Simulation summary

Compound & Space group & System & Functional & Result & measured \\
\hline
CuPd2Sb & Fm-3m, cubic & - & DFT-r2SCAN & magnetic moment per atom 0.00 μB per atom & - \\
alpha-zirconium nitride chloride & Pmmn, orthorhombic & - & r2SCAN+D4 with independent particles and r2SCAN+D4's gap & electronic contribution to the relative permittivity at the independent-particle level 5.30; polarization-dependent absorption edge shift 1.91 eV & ZrNCl (R-3m): electronic permittivity = 5 (in the basal plane, optical reflectivity) \\
GaAlSe3 & Cc & - & r2SCAN+rVV10 & enthalpy of formation -0.84 eV/atom & - \\
Ge6Ir2Pt2S7 & Pbcn, orthorhombic & - & a learned potential, on a structure that the potential relaxed and DFT didn't & volume after relaxation with a machine-learning interatomic potential instead of DFT 17.46 Å3/atom; ΔEf with both energy and relaxation from an ML potential instead of DFT -0.571 eV/atom; machine-learned force field energy above the hull of competing phases (MLFF-optimised geometry, not optimised by DFT) 22 meV/atom & - \\
Cu2HgTi & Fm-3m, cubic & - & DFT-r2SCAN & logarithmic average phonon frequency ω_log in r2SCAN 7.4 meV; λ⟨ω²⟩ (r2SCAN) 73 meV²; superconducting thermodynamic critical field Bc at T = 0 K 0 mT & - \\
IIrS & F-43m, cubic & - & TASK & calculated energy gap 1.66 eV & - \\
TaIrGe & F-43m & element: Ge & PBEsol, harmonic & one-dimensional root mean square displacement of germanium atoms at 298 K (PBEsol) 0.064 angstrom & - \\
KCu4Se4 & Fm-3 & - & r2SCAN+rVV10 & volumetric mass density 5.01 g/cm³; energy above the convex hull of competing phases 49 meV/atom; cohesive energy 3.52 eV/atom; electronic DOS g(EF) 0.82 per eV per atom & - \\
Li2O3Po & C2/m, monoclinic & - & DFT-r2SCAN & cell volume per atom 11.7 Å3/atom & - \\
La4PtZn & Pmn21, orthorhombic & - & anisotropic Eliashberg theory in PBEsol & anisotropic Eliashberg Tc 5.1 K & - \\
Ag2Sr3Te2 & R-3m, rhombohedral & - & DFT-PBE & calculated energy gap 0.00 eV & - \\
CdLa2Rh2 & P4/mbm, tetragonal & - & r2SCAN+rVV10 & volumetric mass density 8.65 g/cm³; cohesive energy 4.94 eV/atom; electronic DOS g(EF) 0.684 per eV per atom & - \\